Benchmark for Cs2AgZn(SCN)5 (Pmn21)

### Volume
| source | value | notes |
|---|---|---|
| r²SCAN | 22.74 Å³/atom | calculated |
| r2SCAN+rVV10 | 21.51 Å³/atom | calculated |
| expt. | 22.55 Å³/atom | 293 K, diffraction |